First-principles data

Formula; Case; Theory; Softest optical mode frequency at q = 0 (negative if unstable) [1/cm]; Average high-frequency dielectric constant; Zero-frequency electronic refractive index (directional average); lab value
β-Si3N4; -1.5% uniaxial deformation along [11-20]; r²SCAN; 179.4; 4.000; 2.000; "unstrained Si3N4 (P63/m): electronic permittivity = 4; unstrained Si3N4 (β, P63/m): refractive index = 2.05 (at 589 nm, in the basal plane)"